Calculations on ordered Cd₀.₅Zn₀.₅Se in No. 166 with PBEsol (remark: doubtful) yield a density of states within about 0.2 eV of the Fermi level of 0.238 states/eV per atom.
Calculations on CoGe in No. 194 with PBEsol yield a density of states within about 0.2 eV of the Fermi level of 0.568 states/eV per atom, a mean Fermi velocity of 4.878 10⁵ m/s, a shear modulus (Hill average) of 60.55 GPa, a Young's modulus (Hill average) of 163.1 GPa and an energy relative to the P213 structure of 73.97 meV/atom.
In the lab, Ni (Fm-3m) shows an ordered moment of 0.6 μB (for Ni, reduced to saturation at 0 K). With PBE+rVV10L, we obtain for Ni in No. 227 a density of states within about 0.2 eV of the Fermi level of 2.088 states/eV per atom, a spin polarisation near the Fermi level of -66.90 % and a largest spin moment on one atom of 0.585 μB.
Calculations on Ag₆GaSb in No. 25 with r2SCAN yield a density of states within about 0.2 eV of the Fermi level of 0.272 states/eV per atom.